Calculated properties

Crystal; Symmetry; Case; Method; Remark; Result; measured
AlInGa2O6; R3; neutral In-on-Al antisite, 40-atom cell; r2SCAN+D3(BJ)-ATM; -; "theoretical widest gap near the Fermi level 3.393 eV; theoretical gap between filled and empty levels 3.393 eV"; -
Hf3ZrS6Se2; Cm; neutral S-on-Se antisite (site 2 of 2), 24-atom cell; HSE06@PBE; -; "theoretical widest gap near the Fermi level 1.466 eV; theoretical gap between filled and empty levels 1.466 eV"; -
ordered AlP0.5As0.5; Cm; neutral P-on-As antisite defect, 36-atom supercell under -3.6% (11-20) biaxial strain ({110} of the parent cubic lattice); HSE06@PBE; -; "theoretical widest gap near the Fermi level 1.481 eV; theoretical gap between filled and empty levels 1.481 eV"; -
beta-trisilicon tetranitride; -; neutral interstitial O atom, 28-atom host supercell; HSE03; -; "theoretical widest gap near the Fermi level 5.008 eV; theoretical gap between filled and empty levels 5.008 eV"; undoped Si3N4 (amorphous): band gap = 5.0 eV (stoichiometric)
In2AlN3; P3m1; neutral In vacancy (site 1 of 2), 24-atom cell; PBE0; -; "theoretical widest gap near the Fermi level 1.382 eV; theoretical gap between filled and empty levels 1.382 eV; net spin moment of the cell 3 μB; largest spin moment on one atom 0.579 μB"; -
ordered GaSe0.625S0.375; P3m1; neutral interstitial Cu atom, 48-atom host supercell; r2SCAN+D3(BJ); -; "theoretical widest gap near the Fermi level 1.481 eV; theoretical gap between filled and empty levels 0.000 eV"; -
gallium monosulfide; R-3m; neutral S interstitial, 28-atom host supercell; PBE0@PBE; -; "theoretical widest gap near the Fermi level 3.068 eV; theoretical gap between filled and empty levels 3.068 eV"; GaS (3-layer polytype, R-3m): band gap = 2.55 eV (film, room-temperature photoluminescence)
Cd2Zn2S3Se; P3m1; -; hybrid DFT (HSE06); -; "theoretical widest gap near the Fermi level 1.896 eV; theoretical gap between filled and empty levels 1.896 eV"; -
SnSi11; P3m1; -; B3LYP; -; "theoretical widest gap near the Fermi level 1.044 eV; theoretical gap between filled and empty levels 1.044 eV"; -
Ga6P5As; Pm; Al replacing Ga (site 3 of 6), site fraction 1/12; DFT-PBE; doubtful; theoretical widest gap near the Fermi level 1.324 eV; -
thallium monochloride; Fm-3m; I replacing Cl, site fraction 1/16; PBE0@PBE; -; "theoretical widest gap near the Fermi level 3.936 eV; theoretical gap between filled and empty levels 3.936 eV"; undoped TlCl (cubic, Pm-3m): band gap = 3.2 eV
Zn2Hg3BeS6; Cm; I replacing S (site 5 of 6), I doping level: 8.33%; DFT-PBEsol; -; "theoretical widest gap near the Fermi level 0.409 eV; theoretical gap between filled and empty levels 0.000 eV"; -
Sr2H3I; P-3m1; -; DFT (r2SCAN); -; "theoretical widest gap near the Fermi level 2.625 eV; theoretical gap between filled and empty levels 2.625 eV"; -
silicon(IV) oxide; Ima2; neutral O vacancy (site 2 of 3), 36-atom host supercell; r2SCAN+D3(BJ)-ATM; -; "theoretical widest gap near the Fermi level 6.297 eV; theoretical gap between filled and empty levels 6.297 eV"; undoped SiO2 (phase not stated): band gap = 9.0 eV (indirect)
θ-aluminum(III) oxide; -; neutral O interstitial, 30-atom host supercell; PBE0@PBE; -; "theoretical widest gap near the Fermi level 6.965 eV; theoretical gap between filled and empty levels 6.965 eV"; undoped Al2O3 (θ, C2/m): band gap = 7.4 eV
lanthanum aluminium oxide; Imma; -; HSE06@PBE; -; "theoretical widest gap near the Fermi level 5.597 eV; theoretical gap between filled and empty levels 5.597 eV"; LaAlO3 (amorphous): band gap = 5.6 eV